{"formula": "Co7AuAs16O48", "sg": "C2/m", "xc": "hybrid DFT (HSE06)", "computed E_gap [eV]": 2.46}
{"formula": "ordered K2Hg0.75Cd0.25Te", "sg": "Pm-3m", "xc": "r2SCAN+rVV10", "computed E_gap [eV]": 1.59}
{"formula": "GaSb2SeS3Cl", "sg": "P21/m", "xc": "r2SCAN+rVV10", "computed E_gap [eV]": 1.55}
{"formula": "AgIn5Se4S4", "sg": "F-43m", "xc": "HSE06 with spin-orbit coupling", "computed E_gap [eV]": 0.00}
{"formula": "GaAl2N3", "sg": "Cc", "xc": "DFT (r2SCAN)", "computed E_gap [eV]": 3.86, "experiment": "GaAl2N3 (alloy, P63mc): band gap 4.87 eV (film, optical transmittance and reflectance)"}
{"formula": "Ba2Bi2O5", "sg": "Pbam", "xc": "HSEsol", "computed E_gap [eV]": 1.71}
{"formula": "Ba8Sr8Ca7GdTaMo7O48", "sg": "P1", "xc": "hybrid DFT (HSE06)", "computed E_gap [eV]": 3.51}
{"formula": "Bi2Mn(TeO6)(SeO4)2", "sg": "P-31c", "xc": "hybrid DFT (HSE06)", "computed E_gap [eV]": 3.11}